DFT results

formula	symmetry	case	method	remark	result	expt.
MoNi₇	P6̄m2	-	HSE06	-	bulk modulus B 232 GPa	-
Co₅Ag₃	P3m1	spins ferromagnetic	r2SCAN	-	cell volume per atom 13.4 Å^3/atom	-
Na₄In₄As₃P	P1	-	PBEsol	doubtful: the gap is so narrow that the bands may be inverted	CBM effective mass 0.09 m0	-
In2Ge2O7	Fd-3m	+2.4% uniaxial strain along [110]	r2SCAN	-	cell volume per atom 10.6 Å^3/atom	unstrained In2Ge2O7 (C2/m): volume = 12.54 Å³/atom (diffraction)